r2SCAN-L run on HfTiSe3Te (Cm) (remark: doubtful: it includes the strain energy of another functional's geometry) finished: E_f = -1.23 eV atom⁻¹
vdW-DF3-opt1 run on rock-salt GaTe (Fm-3m), +0.5% uniaxial strain along [110] finished: D(E) averaged from about 0.2 eV below to about 0.2 eV above EF = 0.407 states/eV per atom, average vF = 11.26 10⁵ m/s
HSE06 run on HfCr3C2N2 (C2/m) finished: D(E) averaged from about 0.2 eV below to about 0.2 eV above EF = 0.183 states/eV per atom
r2SCAN+D3(BJ) run on IrSeBr (Pmmn), at 1 gigapascals finished: cell length a = 3.700 Å, unit-cell parameter b = 4.864 Å, c lattice constant = 7.507 Å, ρ = 8.631 g/cm^3, avg. NN distance rNN = 2.476 Å, smallest first-neighbour distance of selenium = 2.444 Å
HSE06+D3 run on CdI2-type NiO2, +3.38% shear deformation between [11-20] and [1-100] finished: avg. NN distance rNN = 1.837 Å, smallest first-neighbour distance of nickel = 1.837 Å, maximum first-shell bond length around nickel = 1.857 Å
HSE06 run on TaW5Re (Fmm2) finished: D(E) averaged from about 0.2 eV below to about 0.2 eV above EF = 0.430 states/eV per atom
PBEsol run on CoIr3 (Pm-3m) finished: D(E) averaged from about 0.2 eV below to about 0.2 eV above EF = 1.407 states/eV per atom, average vF = 4.040 10⁵ m/s, G_VRH = 210.9 GPa, Hill-averaged Young's modulus = 529.7 GPa, c11 = 579.1 GPa, c12 = 251.8 GPa
r2SCAN+D3(BJ) run on C4H8N10O8 (P-1), (001) plane strained biaxially by -3% finished: volume per atom = 9.2 Å3/atom [experiment: unstrained C4H8N10O8 (P-1): volume = 9.79 Å³/atom (296 K, diffraction)]
HSE06 run on La2Y2PtCu3 (Cm) (remark: doubtful: it includes the strain energy of another functional's geometry) finished: E_f = -0.49 eV atom⁻¹
optB88-vdW run on MnOs6Ga (P-6m2) finished: D(E) averaged from about 0.2 eV below to about 0.2 eV above EF = 1.070 states/eV per atom
PET-OMAD-S+D3(BJ) (machine-learned potential) run on C18H12N4 (P-1) finished: volume per atom = 10.2 Å3/atom [experiment: volume = 11.19 Å³/atom (295 K, diffraction)]
rVV10 run on 6R-TaSe2 finished: volume per atom = 22.9 Å3/atom [experiment: TaSe2 (P63/mmc): volume = 21.67 Å³/atom (diffraction)]
PBEsol run on Sr2SiCN4 (C2/m), (001) plane strained biaxially by -0.8% finished: maximum first-shell bond length around carbon = 1.241 Å, perpendicular strain ε⊥ along the (001) normal = 1.930 %
PBEsol run on Cs2GeCl5Br (I4mm) finished: B0 = 12 GPa
CHGNet 0.3.0 (machine-learned potential) run on CoRh3Bi4P4 (P1), -1% biaxial strain in the (100) plane finished: volume per atom = 19.8 Å3/atom
HSE06+D3 run on C8H10BrNO (P-1) finished: calculated VBM–CBM gap = 3.76 eV
HSE06 run on TlNO2 (P3121), +1.2% biaxial strain in the (0001) plane finished: volume per atom = 17.7 Å3/atom
GAM run on GdOH (R-3m) finished: volume per atom = 14.0 Å3/atom
PBEsol+SOC run on Na2AlNiO4 (P2/m), at 2 GPa (remark: not the ground state) finished: net magnetic moment μ = 0.00 μ_B/atom
LAK run on Rb2PbTe2 (Ibam) (remark: doubtful: it includes the strain energy of another functional's geometry) finished: E_f = -0.90 eV atom⁻¹
PBEsol run on Zr2PbP (P6_3/mmc), under biaxial strain of -1.5% in the (10-10) plane, other dimensions fixed (remark: doubtful: the average over energy may be far from the value at the Fermi level itself, and can even change the other way) finished: D(E) averaged from about 0.2 eV below to about 0.2 eV above EF = 0.681 states/eV per atom
HSE06 run on Ag2GeTe3 (Cmc2_1) finished: cell length a = 13.38 Å, unit-cell parameter b = 7.759 Å, c lattice constant = 7.289 Å, ρ = 5.893 g/cm^3, avg. NN distance rNN = 2.645 Å, smallest first-neighbour distance of tellurium = 2.556 Å
LDA run on A15 V3Ir (Pm-3n) finished: volume per atom = 12.9 Å3/atom [experiment: volume = 13.70 Å³/atom (diffraction)]
PBEsol run on TiMnFe2Ir2Al2 (P-4m2) finished: volume per atom = 12.7 Å3/atom
MACE-MPA-0 (machine-learned potential) run on Zr6RuS (P-1) finished: B0 = 116 GPa
r2SCAN-L run on Nb3GaC2 (P6_3/mmc), fixed W3GaC2 cell finished: D(E) averaged from about 0.4 eV below to about 0.4 eV above EF = 0.284 states/eV per atom
HSE06 run on 27H-SiC (P3m1), (0001) plane strained biaxially by +1% finished: perpendicular strain ε⊥ along the (0001) normal = -0.198 %
AM05 run on LiBa4Bi3O12 (Im-3m) finished: calculated min. direct gap = 0.705 eV
PBEsol run on CrCo2Ge (Fm-3m), (110) plane strained biaxially by -3% finished: orbital moment of the most magnetic element = -0.007 Bohr magnetons, average of the two in-plane principal stresses (tension taken as positive) = -15.36 GPa
PBEsol run on YRh2Si2 (I4/mmm) finished: volume per atom = 16.0 Å3/atom
HSE06+D3 run on SeO3 (Cmcm), at 1 gigapascals finished: calculated VBM–CBM gap = 4.09 eV
r²SCAN run on LiHgPS4 (I-4) finished: reciprocal of the direction-averaged inverse hole effective mass = 1.002 m0